First-principles data

Ir5Ta3Ti3W [Cmmm], 2 + 2 superlattice by BEEF-vdW (remark: doubtful: it includes the strain energy of another functional's geometry) => energy of formation -0.57 eV per atom
CuO3Sr2 [Immm] by r2SCAN => density 5.486 g/cm³, mean distance to the nearest neighbour 2.133 Å, lattice constant a 3.510 Å, lattice constant b 3.929 Å, lattice constant c 12.59 Å, mean distance from Sr to its 7 nearest neighbours 2.593 Å [experiment: a = 3.503, b = 3.916, c = 12.716 Å (diffraction, on the paper's own axes)]